| formula | symmetry | system | functional | remark | total magnetic moment per atom [μB per atom] | observed |
|---|---|---|---|---|---|---|
| hexagonal NiFe | P-6m2 | - | PBE | - | 1.61 | NiFe (alloy, Fm-3m): saturation moment per atom = 1.64 μB (magnetic induction) |
| tetragonal BaMn2As2 | I4/mmm | biaxially strained by +3% in the (110) plane | r2SCAN | - | 0.00 | - |
| cubic Tl3CrF6 | Fm-3m | - | PBE+U | - | 0.30 | - |
| trigonal VSn2Se6 | P-3m1 | applied [1-100]–[0001] shear of +3.38% | PBE+D3(BJ) | - | 0.13 | - |
| layered LiNiO2 | - | - | HSE03 | - | 0.25 | - |
| tetragonal La4Ni3O10 | - | - | PBE | doubtful | 0.00 | - |
| hexagonal Li3Gd2Os | P63/mmc | - | PBE+U | - | 2.45 | - |
| rhombohedral CrFeCo4Ge2 | R-3m | biaxially strained by +2% in the (0001) plane | PBEsol | - | 1.25 | - |